Calculated properties

| crystal | symmetry | case | theory | remark | result | experiment |
|---|---|---|---|---|---|---|
| L12 LaPd3 | Pm-3m, #221 | - | r2SCAN | - | elastic constant C44 50.67 GPa; Poisson's ratio from the Hill-averaged bulk and shear moduli 0.321; longitudinal sound speed in the polycrystalline material 4.245 km/s; polycrystalline shear wave velocity 2.182 km/s; θ_D from elastic constants 274.8 K | - |
| Ga3Al2Sb4As | R3m, #160 | - | PET-OMAD-S (machine-learned potential) | - | elastic constant C44 24.92 GPa | - |
| LaYTe3 | P3m1, #156 | - | MACE-MPA-0 (machine-learned potential) | - | elastic constant C44 21.83 GPa; Poisson's ratio from the Hill-averaged bulk and shear moduli 0.382; longitudinal sound speed in the polycrystalline material 3.064 km/s; polycrystalline shear wave velocity 1.339 km/s; θ_D from elastic constants 136.7 K | - |
| SiSn | P3m1, #156 | - | GFN1-xTB (tight binding) | - | elastic constant C44 20.85 GPa; Poisson's ratio from the Hill-averaged bulk and shear moduli 0.329; hardness (Vickers, empirical estimate) 3.550 GPa; longitudinal sound speed in the polycrystalline material 4.545 km/s; polycrystalline shear wave velocity 2.296 km/s; θ_D from elastic constants 254.4 K | - |
| rock-salt yttrium monosulfide | Fm-3m, #225 | - | PBE | - | elastic constant C44 23.88 GPa; Poisson's ratio from the Hill-averaged bulk and shear moduli 0.294; longitudinal sound speed in the polycrystalline material 5.708 km/s; polycrystalline shear wave velocity 3.081 km/s; θ_D from elastic constants 370.9 K | C44 = 30 GPa, Poisson's ratio = 0.284 (single crystal, isotropic average of ultrasonic single-crystal elastic constants), longitudinal speed of sound = 5794 m/s, or 5.794 km/s (NaCl type, polycrystal), transverse speed of sound = 3181 m/s (NaCl type, polycrystal), Debye temperature = 370 K (from elastic constants, calculated from measured sound velocities, sound velocity) |
| Zn4TeSe3 | P-43m | - | PBEsol | - | elastic constant C44 37.28 GPa | - |
| MnFe2PtNi8 | P4mm, #99 | - | PET-OMat-S (machine-learned potential) | - | elastic constant C44 133.6 GPa; Poisson's ratio from the Hill-averaged bulk and shear moduli 0.200; longitudinal sound speed in the polycrystalline material 5.026 km/s; polycrystalline shear wave velocity 3.076 km/s; θ_D from elastic constants 447.5 K | - |
| InGa4AlAs6 | P3m1 | - | GFN1-xTB (tight binding) | - | elastic constant C44 19.18 GPa; Poisson's ratio from the Hill-averaged bulk and shear moduli 0.313; hardness (Vickers, empirical estimate) 3.866 GPa; longitudinal sound speed in the polycrystalline material 4.315 km/s; polycrystalline shear wave velocity 2.252 km/s; θ_D from elastic constants 260.6 K | - |
| W2CrO9 | P-3m1, #164 | - | PET-OMAD-S (machine-learned potential) | - | elastic constant C44 148.7 GPa; Poisson's ratio from the Hill-averaged bulk and shear moduli 0.299; longitudinal sound speed in the polycrystalline material 7.761 km/s; polycrystalline shear wave velocity 4.155 km/s; θ_D from elastic constants 587.9 K | - |
| Hf5Si4N | R-3m, #166 | - | MACE-MPA-0 (machine-learned potential) | - | elastic constant C44 104.6 GPa; Poisson's ratio from the Hill-averaged bulk and shear moduli 0.348; longitudinal sound speed in the polycrystalline material 4.582 km/s; polycrystalline shear wave velocity 2.214 km/s; θ_D from elastic constants 286.7 K | - |
| In2TeSe | R3m, #160 | - | PBE+D3(BJ) | - | elastic constant C44 11.03 GPa; Poisson's ratio from the Hill-averaged bulk and shear moduli 0.262 | - |
| GaInAsSb | P3m1, #156 | - | SevenNet-l3i5 (machine-learned potential) | - | elastic constant C44 17.65 GPa | - |
| Rb4GaVF12 | P-3m1, #164 | - | PET-MAD-S 1.6 (machine-learned potential) | - | elastic constant C44 8.61 GPa | - |
| InGaAlSb3 | P3m1, #156 | - | PBE | doubtful | elastic constant C44 21.82 GPa; Poisson's ratio from the Hill-averaged bulk and shear moduli 0.265; hardness (Vickers, empirical estimate) 3.558 GPa; longitudinal sound speed in the polycrystalline material 3.873 km/s; polycrystalline shear wave velocity 2.190 km/s; θ_D from elastic constants 227.2 K | - |
| Hf2Nb3N5 | R-3m, #166 | - | PET-OMat-S (machine-learned potential) | - | elastic constant C44 164.6 GPa; Poisson's ratio from the Hill-averaged bulk and shear moduli 0.338; longitudinal sound speed in the polycrystalline material 6.228 km/s; polycrystalline shear wave velocity 3.078 km/s; θ_D from elastic constants 458.4 K | - |
| CrW3CN3 | P3m1, #156 | - | PET-OMat-S (machine-learned potential) | - | elastic constant C44 122.4 GPa; Poisson's ratio from the Hill-averaged bulk and shear moduli 0.284; longitudinal sound speed in the polycrystalline material 6.436 km/s; polycrystalline shear wave velocity 3.538 km/s; θ_D from elastic constants 546.6 K | - |
| Ba2ZrPbO6 | P4/mmm, #123 | - | SevenNet-l3i5 (machine-learned potential) | - | elastic constant C44 67.66 GPa | - |
| Bi8Se9 | R-3m, #166 | - | SevenNet-l3i5+D3(BJ) (machine-learned potential) | - | elastic constant C44 21.00 GPa; Poisson's ratio from the Hill-averaged bulk and shear moduli 0.324 | - |
| silicon | Pm-3m, #221 | - | PBE | - | elastic constant C44 12.86 GPa; Poisson's ratio from the Hill-averaged bulk and shear moduli 0.375 | Si (cubic, Fd-3m): Poisson's ratio = 0.28 |
| PtInSn | F-43m | - | PBEsol | - | elastic constant C44 33.28 GPa; Poisson's ratio from the Hill-averaged bulk and shear moduli 0.359; longitudinal sound speed in the polycrystalline material 3.731 km/s; polycrystalline shear wave velocity 1.751 km/s; θ_D from elastic constants 209.8 K | - |
| Ir3Si | Pm-3m | - | PBE | - | elastic constant C44 168.3 GPa; Poisson's ratio from the Hill-averaged bulk and shear moduli 0.305; longitudinal sound speed in the polycrystalline material 5.184 km/s; polycrystalline shear wave velocity 2.743 km/s; θ_D from elastic constants 378.3 K | - |
| TiPtSi2 | P4/mmm, #123 | - | MACE-MPA-0 (machine-learned potential) | doubtful: the cell is unstable against strain in DFT | elastic constant C44 39.61 GPa; Poisson's ratio from the Hill-averaged bulk and shear moduli 0.407; longitudinal sound speed in the polycrystalline material 5.330 km/s; polycrystalline shear wave velocity 2.107 km/s; θ_D from elastic constants 296.2 K | - |
| Al5GaAs6 | P31m | - | GFN1-xTB (tight binding) | - | elastic constant C44 22.94 GPa; Poisson's ratio from the Hill-averaged bulk and shear moduli 0.309; hardness (Vickers, empirical estimate) 4.318 GPa; longitudinal sound speed in the polycrystalline material 5.020 km/s; polycrystalline shear wave velocity 2.639 km/s; θ_D from elastic constants 313.3 K | - |
| magnesium gallium selenide | I-42m, #121 | - | PET-OMat-S (machine-learned potential) | - | elastic constant C44 20.42 GPa; highest phonon frequency at q = 0 for the cell used in the calculation 290.2 1/cm; Poisson's ratio from the Hill-averaged bulk and shear moduli 0.266; longitudinal sound speed in the polycrystalline material 3.738 km/s; polycrystalline shear wave velocity 2.111 km/s; θ_D from elastic constants 235.6 K | - |
| Hg6S5Se | P-4m2, #115 | at the lattice parameters of Cd6S5Se | PBEsol | doubtful | elastic constant C44 19.88 GPa; Poisson's ratio from the Hill-averaged bulk and shear moduli 0.411; longitudinal sound speed in the polycrystalline material 3.250 km/s; polycrystalline shear wave velocity 1.261 km/s; θ_D from elastic constants 145.1 K | - |
| InGa2SbAs2 | P3m1, #156 | - | PET-OMAD-S (machine-learned potential) | - | elastic constant C44 24.90 GPa; Poisson's ratio from the Hill-averaged bulk and shear moduli 0.279; hardness (Vickers, empirical estimate) 4.227 GPa; longitudinal sound speed in the polycrystalline material 4.079 km/s; polycrystalline shear wave velocity 2.259 km/s; θ_D from elastic constants 251.2 K | - |
| Ge4Sn | I-4m2, #119 | - | PET-OMat-S (machine-learned potential) | - | elastic constant C44 43.23 GPa; Poisson's ratio from the Hill-averaged bulk and shear moduli 0.228; hardness (Vickers, empirical estimate) 5.071 GPa; longitudinal sound speed in the polycrystalline material 4.300 km/s; polycrystalline shear wave velocity 2.553 km/s; θ_D from elastic constants 282.7 K | - |
| CdHgSTe | R3m, #160 | - | PET-OMAD-S (machine-learned potential) | - | elastic constant C44 9.51 GPa; Poisson's ratio from the Hill-averaged bulk and shear moduli 0.373; longitudinal sound speed in the polycrystalline material 3.077 km/s; polycrystalline shear wave velocity 1.383 km/s; θ_D from elastic constants 150.2 K | - |
| BaSrV2O6 | P-6m2 | - | CHGNet 0.3.0 (machine-learned potential) | - | elastic constant C44 4.81 GPa; Poisson's ratio from the Hill-averaged bulk and shear moduli 0.381 | - |
| gallium antimonide | R-3m, #166 | - | PBEsol | - | elastic constant C44 26.38 GPa; Poisson's ratio from the Hill-averaged bulk and shear moduli 0.259; hardness (Vickers, empirical estimate) 4.329 GPa; longitudinal sound speed in the polycrystalline material 3.995 km/s; polycrystalline shear wave velocity 2.280 km/s; θ_D from elastic constants 246.0 K | GaSb (F-43m): longitudinal speed of sound = 4.26 km/s (298 K), transverse speed of sound = 2.52 km/s, Debye temperature = 266 K; GaSb (sphalerite, F-43m): Knoop hardness = 4.48 GPa (varies by 0.27 GPa with indenter orientation); GaSb (zincblende, F-43m): Poisson's ratio = 0.31 |
| NaPdGa6 | P4/mmm | - | MACE-MPA-0 (machine-learned potential) | - | elastic constant C44 17.19 GPa; Poisson's ratio from the Hill-averaged bulk and shear moduli 0.355; longitudinal sound speed in the polycrystalline material 3.525 km/s; polycrystalline shear wave velocity 1.671 km/s; θ_D from elastic constants 206.5 K | - |
| Mg4S3Te | P3m1, #156 | - | MACE-MPA-0 (machine-learned potential) | - | elastic constant C44 13.79 GPa; Poisson's ratio from the Hill-averaged bulk and shear moduli 0.353; longitudinal sound speed in the polycrystalline material 5.126 km/s; polycrystalline shear wave velocity 2.441 km/s; θ_D from elastic constants 276.5 K | - |